Calculated properties

Compound	Symmetry	Case	Functional	Volume [Å3/atom]	expt.
FePd	P6_3/mmc	+1% biaxial strain in the (0001) plane	SevenNet-l3i5 (machine-learned potential)	14.2	-
BaCd2CSe	P3m1	+2% biaxial strain in the (0001) plane	GGA-PBE	25.0	-
β-Si3N4	-	+2% uniaxial strain along [0001]	r²SCAN	10.5	unstrained Si3N4 (P63/m): volume = 10.39 Å³/atom (150 K, diffraction)
2H-CuGaO2	-	-	r²SCAN+D3(BJ)	10.8	CuGaO2 (R-3m): volume = 11.32 Å³/atom (diffraction)
TiSi3O8	C2	-	MACE-MPA-0+D3(BJ) (machine-learned potential)	16.1	-
Hf5N5O2	C2/m	-	SevenNet-0 (machine-learned potential)	11.7	-
HfSi2N4	Pm	at 10 GPa	GGA-PBEsol	11.1	-
ScNbP2I2	Pm	-	vdW-DF-C09	26.9	-
MgSiO3	R32	-2.4% uniaxial strain along [1-100]	rigid-ion Morse (force field)	9.0	unstrained MgSiO3 (Pbca): volume = 10.42 Å³/atom (diffraction)
paraelectric hexagonal YMnO3	P63/mmc	-	GGA-PBE	12.7	YMnO3 (P63cm): volume = 12.52 Å³/atom (200 K, diffraction)
Cr2Te3	R-3	+0.5% biaxial strain in the (11-20) plane	GGA-PBEsol	23.8	unstrained Cr2Te3 (P-31c): volume = 24.27 Å³/atom (diffraction)
BP	Fm-3m	-	WC	10.0	BP (F-43m): volume = 11.68 Å³/atom (diffraction)